Computed values

crystal	symmetry	system	expt.	method	remark	result
CaCu5-type YCo₅	-	+0.75% (0001) biaxial strain	unstrained YCo5 (P6/mmm): ordered moment = 1.72 μB (for Co, polarized neutron diffraction)	PBEsol	-	mean density of states in a window of roughly ±0.2 eV centred on EF 1.522 states/eV per atom; electron spin polarization in an energy window around EF -79.59 %; largest atomic spin magnetic moment 1.577 μ_B; ΔE vs. the undeformed cell 1.167 meV/atom; mean biaxial stress (tension positive) 1.874 GPa
VTaC2	R-3m	-0.5% biaxial strain in the (0001) plane	-	PBE	-	mean density of states in a window of roughly ±0.2 eV centred on EF 0.411 states/eV per atom; avg. Fermi velocity vF 4.845 10⁵ m/s; ΔE vs. the undeformed cell 1.068 meV/atom; mean biaxial stress (tension positive) -3.258 GPa
RuFeNiAl	F-43m	-	-	r2SCAN	-	mean density of states in a window of roughly ±0.2 eV centred on EF 0.520 states/eV per atom; avg. Fermi velocity vF 3.154 10⁵ m/s; electron spin polarization in an energy window around EF -37.71 %; largest atomic spin magnetic moment 3.184 μ_B
CuAl7	C2/m	-1.2% biaxial strain in the (001) plane	-	r2SCAN	-	mean density of states in a window of roughly ±0.2 eV centred on EF 0.346 states/eV per atom; ΔE vs. the undeformed cell 2.593 meV/atom; mean biaxial stress (tension positive) -2.377 GPa
Mn₆Ga₂CN	P4/mmm	-	-	rSCAN	-	mean density of states in a window of roughly ±0.2 eV centred on EF 0.552 states/eV per atom; electron spin polarization in an energy window around EF -42.66 %; largest atomic spin magnetic moment 3.028 μ_B
MoCu	P4/mmm	-	-	RPBE	-	mean density of states in a window of roughly ±0.2 eV centred on EF 0.726 states/eV per atom; avg. Fermi velocity vF 5.449 10⁵ m/s
FePt₂Ni	P4/mmm	[100]–[001] shear strain: +2.25%	-	revPBE	-	mean density of states in a window of roughly ±0.2 eV centred on EF 0.784 states/eV per atom; avg. Fermi velocity vF 3.670 10⁵ m/s; electron spin polarization in an energy window around EF -54.60 %; largest atomic spin magnetic moment 3.256 μ_B
Ti₂CSi	Pmc2₁	-	-	r²SCAN+SOC	doubtful	mean density of states in a window of roughly ±0.2 eV centred on EF 0.226 states/eV per atom